NaAg3S2 (Fd-3m): calculated and measured properties

Lattice constant a
- calculated, DFT (LDA): 12.03 Å
- calculated, DFT-HSE06: 12.51 Å
- calculated, DFT-r2SCAN: 12.41 Å
- measured: 12.36 Å (polycrystal, 300 K, powder X-ray diffraction)

Volume
- calculated, DFT-r2SCAN: 19.9 Å³/atom
- calculated, r²SCAN+rVV10: 19.3 Å³/atom
- calculated, MACE-MPA-0 (machine-learned potential): 20.26 Å³/atom
- calculated, DFT (LDA): 18.12 Å³/atom
- measured: 19.66 Å³/atom (diffraction)